DFT results

With LDA (VWN), we obtain for Mn2FeCo in P4/mmm (+2% uniaxial strain along [001], other dimensions held) a magnetic moment per atom of 1.73 Bohr magnetons per atom.
Calculations on Hf4Co7Ge6 in Im-3m (+2.4% biaxial strain in the (110) plane, other dimensions held) with DFT-PBEsol yield an elastic strain energy of 21.35 meV atom⁻¹ and a mean in-plane stress σ_∥ (positive = tensile) of 9.791 GPa.
With DFT-PBE, we obtain for RuCo in #166 (fixed CoFe cell) a near-Fermi-level density of states (DOS, window half-width ≈ 0.2 eV) of 1.138 states/eV per atom, an average electron speed at the Fermi level of 4.745 10⁵ m/s and a highest spin moment of any atom of 0.008 μ_B.
Calculations on MoSSe in #187 with PBE+D3(BJ) yield a ρ_calc of 6.223 g/cm3, a mean distance to the closest neighbouring atom of 2.463 Å, an a-axis lattice constant of 3.209 Å, a c of 12.38 Å and an average Mo-site bond length (6 nearest neighbors) of 2.463 Å.
Calculations on MgPb3 in Pm-3m (on the lattice of MgIn3) with DFT-PBE (remark: doubtful; without LO-TO splitting) yield a highest-frequency Γ mode without LO–TO splitting of 100 1/cm.
Calculations on orthorhombic tridymite (SiO2) in C2221 (-4.5% uniaxial strain along [010]) with rigid-ion Morse (force field) (remark: doubtful: it relaxed to a cell whose proportions differ from the given one's by over 8%) yield an atomic volume of 14.4 Å^3/atom. In experiments on unstrained SiO2 (C2221), the volume is 15.08 Å³/atom (diffraction).
Calculations on vacancy-ordered double perovskite SnCs2Cl6 ((001)-plane biaxial strain: -2%) with PBE0@PBE yield a calculated E_gap of 4.63 eV. Measurements on unstrained SnCs2Cl6 (vacancy-ordered double perovskite, Fm-3m) find a band gap of 3.9 eV.
Calculations on Mo4W2TaTi in #166 with DFT-PBE yield a calculated E_gap of 0.00 eV.
With GFN1-xTB (tight binding), we obtain for a sheet of ZrSSe a m_e* of 1.09 m_e.
Calculations on Al4GaBN6 in #156 with DFT-PBE yield a m_e* of 0.32 m_e.
Calculations on PdCo3Si4 in #146 with PET-OMat-S (machine-learned potential) yield a Hill-averaged shear modulus G_H of 82.73 GPa, a polycrystalline Young's modulus (Hill) of 218.1 GPa, a C11 of 311.2 GPa, a C12 of 140.3 GPa, a C13 of 140.4 GPa and a C33 of 331.4 GPa.
With DFT-PBE, we obtain for NiBiO3 in #161 a ΔE_f of -0.96 eV/atom.
With GFN1-xTB (tight binding), we obtain for ordered Ge0.4Si0.6 in #12 ((001)-plane biaxial strain: +2%) (remark: doubtful: the gap is so narrow that the bands may be inverted) a hole effective mass (harmonic mean over directions) of 0.223 m_e.
With DFT-PBEsol, we obtain for ScAlN2 in P4/mmm an incompressibility of 227 GPa.
Calculations on ordered Mg0.25Zn0.75O in #9 ((001)-plane biaxial strain: -3%) with DFT (LDA) yield a m_e* of 0.23 m_e.
With SevenNet-0 (machine-learned potential), we obtain for YInSc2N4 in #123 a Hill-averaged shear modulus G_H of 94.04 GPa, a polycrystalline Young's modulus (Hill) of 240.4 GPa, a C11 of 310.4 GPa, a C12 of 102.9 GPa, a C13 of 126.3 GPa and a C33 of 292.1 GPa.